DFT results

We ran PET-OMat-S (machine-learned potential) on Zr2RuGa3 (P6_3/mmc) and found that its formation energy is -0.59 eV/atom. When a 2D slab of LiScI4 (C2/m) (1-layer) is calculated with DFT (LDA) (remark: doubtful: it includes the strain energy of another functional's geometry), the formation energy is -1.54 eV/atom. When InGaAl3Sb5 (Imm2) is calculated with DFT (LDA) (remark: doubtful: it includes the strain energy of another functional's geometry), the formation energy is -0.16 eV/atom. We ran SevenNet-0 (machine-learned potential) on Ga3Fe5N (I4mm) and found that its formation energy is -0.17 eV/atom. When CaPdNiAl5 (Imm2) is calculated with SevenNet-0 (machine-learned potential), the formation energy is -0.58 eV/atom. When PtSn4 (P4/nbm) is calculated with DFT-r2SCAN, the formation energy is -0.20 eV/atom. When Sr2HfTiO6 (I4/m) is calculated with DFT-PBEsol, the formation energy is -3.39 eV/atom. We ran SCAN+rVV10 on Co2NiCu3 (P3m1) (remark: doubtful: it includes the strain energy of another functional's geometry) and found that its formation energy is 0.07 eV/atom. We ran r2SCAN+rVV10 on RhCu4Al5 (P4/m) and found that its formation energy is -0.42 eV/atom. When RuSe2 (C2/m) is calculated with r2SCAN+D3(BJ), the formation energy is -0.41 eV/atom. In experiments on RuSe2 (Pa-3), the formation enthalpy is -160 kJ/mol (at 298 K, from decomposition pressures). We ran AM05 on Ta7Nb5Cr4 (P-43m) (remark: doubtful: it includes the strain energy of another functional's geometry) and found that its formation energy is 0.07 eV/atom. When VIr3 (P6_3/mmc) is calculated with r2SCAN+SOC, the formation energy is -0.55 eV/atom. When MgY2Ag (P4/mmm) is calculated with DFT-HSE06 (remark: doubtful: it includes the strain energy of another functional's geometry), the formation energy is -0.23 eV/atom. We ran DFT-r2SCAN on Ca2O2Cl3 (C2/m) and found that its formation energy is -2.09 eV/atom. When Rb5KAsBi (P3m1) is calculated with DFT-HSE06, the formation energy is -0.34 eV/atom. We ran r2SCAN+D3(BJ)-ATM on GaVO4 (C2/m) and found that its formation energy is -2.32 eV/atom. When Ti3Fe3As2P (P-6) is calculated with DFT-HSE06 (remark: doubtful: it includes the strain energy of another functional's geometry), the formation energy is -0.45 eV/atom. We ran r2SCAN+D3(BJ) on Li6Sn2SiF18 (P3) and found that its formation energy is -3.12 eV/atom. When Sr2LuBiO6 (P2_1/c) is calculated with DFT-HSE06, the formation energy is -2.47 eV/atom. We ran MACE-MPA-0 (machine-learned potential) on MgSnGe2O6 (R3) (remark: doubtful: it includes the strain energy of another functional's geometry) and found that its formation energy is -1.86 eV/atom. When SnPtS2Te2 (Imm2) is calculated with DFT-HSE06 (remark: doubtful: it includes the strain energy of another functional's geometry), the formation energy is -0.32 eV/atom. We ran PBEsol+D3 on CsK2Au3C6 (C2/m) (remark: doubtful: it includes the strain energy of another functional's geometry) and found that its formation energy is 0.39 eV/atom. We ran DFT-r2SCAN on AuBi (Fddd) and found that its formation energy is 0.02 eV/atom. We ran DFT-PBEsol on Zn2Mg2S3Se (Pmm2) and found that its formation energy is -1.05 eV/atom.